At the MS2 level, orthorhombic CsGeB$_{3}$O$_{7}$ in Pna2$_{1}$ shows a calculated E$_{g}$ of 5.2 eV. When CsGeB3O7 (Pna21) is measured, the band gap is 5.76 eV. At the LAK level, rhombohedral Li$_{2}$BeF$_{4}$ in R$\bar{3}$ shows a cell parameter a of 13.225 Å and a c lattice constant of 8.831 Å. When it is measured, a = 13.29, c = 8.91 Å (diffraction). At the DD-RSH-CAM level, Er2CdS4 in Fd-3m (on the r2SCAN structure) (remark: 4f levels left out) shows a calculated smallest valence-to-conduction band separation at the same k-point of 2.66 eV. In experiments on it, the band gap is 1.8 eV (spinel). At the vdW-DF-cx level, cubic Li$_{2}$Pd$_{3}$B in P4$_{3}$32 shows a volume per atom of 13 Å³/atom. Experimentally, Li2Pd3B (P4332) has a volume of 12.83 Å³/atom (diffraction). According to HSEsol, monoclinic HfO$_{2}$ has a volume per atom of 11 Å³/atom. In experiments on HfO2 (P21/c), the volume is 11.53 Å³/atom (diffraction). At the r²SCAN+U level, red bronze KMo$_{3}$O$_{9}$ in C2/m shows a cell parameter a of 14.634 Å, a b lattice parameter of 7.666 Å, a c lattice constant of 6.409 Å and a β of 92.40 degrees. At the PBE0 level, zircon-type TmPO$_{4}$ shows a highest vibrational frequency at Γ including longitudinal-transverse optical splitting of 1211 cm-1. At the BLYP level, zinc-blende BP in F$\bar{4}$3m shows a highest vibrational frequency at Γ including longitudinal-transverse optical splitting of 778 cm-1 and an ω$_{LO}$(q → 0) of 778 cm-1. Measurements on it find a zone-centre LO phonon of 831 cm⁻¹ (sphalerite).